Calculated properties

Crystal  Space group  System  measured  Theory  Computed energy gap [eV]
HfTa2W3C6  P4/mmm  -  -  HISS  0.00
Ca2Ga3Mg  R-3m  -  -  HSE  0.00
B2 CuPd  Pm-3m  -  band gap = 0 eV (metallic, no gap)  mTASK  0.00
Cu2AlBS4  I-4  -  -  HISS  3.49
cubic perovskite CsCaBr3  Pm-3m  +1% uniaxial strain along [001]  -  GW (G0W0@LDA)  6.44
BeHg3S4  P-43m  -  -  HISS  1.73
RbSSeY  R3m  -  -  revPBE0  3.75
Sr4Sb2O  I4mm  +2% uniaxial strain along [001], other dimensions held  -  MN12-SX  1.69
Al5TaTi4  P4/mmm  -  -  HSE  0.00
BrCsI3OTa  P1  -  -  HSE06+D3(BJ)  1.88
MoNbSe3Te  P3m1  -3% equibiaxial strain in (0001), other strain components zero  -  HSE06+D3(BJ)  0.00
Cu2Se2SiTe2Zn  Fmm2  -  -  HSE  1.01